First-principles data

According to GGA-PBE, CoAg3Cu2 in P4mm, #99 (at 4.5 GPa) has a volume per atom of 14.2 Å3/atom.
According to GGA-PBEsol, GeYInSe4 in I-4m2, #119 has a volume per atom of 24.6 Å3/atom.
At the PW91 level, PbZrO3 in Pnma, #62 (remark: doubtful: it includes the strain energy of another functional's geometry) shows an E_form of -2.53 eV atom⁻¹.
According to GGA-PBE, Au in Im-3m, #229 has a DOS within ~0.2 eV of EF of 0.290 states/eV per atom, an elastic constant C11 of 131.9 GPa, an elastic constant C12 of 141.3 GPa and an elastic constant C44 of 55.54 GPa.
According to GGA-PBEsol, Sn3Pb3Si2 in Pmm2, #25 (at 0.5 GPa) has a cell parameter a of 4.392 Å, a cell length b of 4.488 Å, a cell length c of 13.16 Å, a density of 6.617 g/cm³, a mean NN distance of 2.726 Å and a minimum first-shell coordination distance d_min of Pb of 2.698 Å.
At the r²SCAN level, Ca4SbBiO in I4mm, #107 (remark: without LO-TO splitting) shows a highest optical phonon frequency at Γ of 326 cm^-1.
At the WC level, a freestanding sheet of PdSe2 shows a hole eff. mass (directional harmonic avg.) of 1.041 mₑ.
According to GGA-PBEsol, TiInP2 in P4/mmm, #123 has an E_form of -0.38 eV atom⁻¹.
Experimentally, CrAs (MnP type) has an ordered moment of 1.7 μB (for Cr, double-helix order). At the GGA-PBE level, NiAs-type CrAs in P63/mmc shows a DOS within ~0.2 eV of EF of 0.552 states/eV per atom, an average band velocity magnitude at EF of 4.470 10⁵ m/s, a degree of spin polarisation around EF of 26.39 % and a largest local spin magnetic moment μ_spin of 2.880 μB.
According to GGA-PBE, HfTa4C5 in Immm (-1% uniaxial strain along [001]) has a DOS within ~0.2 eV of EF of 0.266 states/eV per atom, a strain energy of 1.951 meV/atom and a σ (uniaxial, tension positive) of -5.068 GPa.
At the r²SCAN level, Si3Sb4 in P63/m shows a DOS within ~0.4 eV of EF of 0.298 states/eV per atom.
In the lab, AgIn2 (I4/mcm) at ambient pressure shows a volume of 22.17 Å³/atom (diffraction). According to LDA, AgIn2 in R3m (at 0.5 GPa) has a volume per atom of 21.1 Å3/atom.
According to GGA-PBE, TaNb2AsO10 in Pm, #6 has a cell parameter a of 5.449 Å, a cell length b of 3.505 Å, a cell length c of 12.03 Å, a density of 4.350 g/cm³, a mean NN distance of 1.835 Å and a ∠(a, c) of the conventional cell of 91.88 degrees.
According to LAK, Al3As2Sb in Cm, #8 (remark: doubtful: it includes the strain energy of another functional's geometry) has an E_form of -0.42 eV atom⁻¹.
At the LDA level, CdSnO2 in P4/nmm, #129 shows a calculated Eg^dir of 1.384 eV.
At the optB88-vdW level, Zn3As2 in Pn-3m, #224 (at the lattice parameters of Zn3P2) shows a DOS within ~0.2 eV of EF of 0.147 states/eV per atom.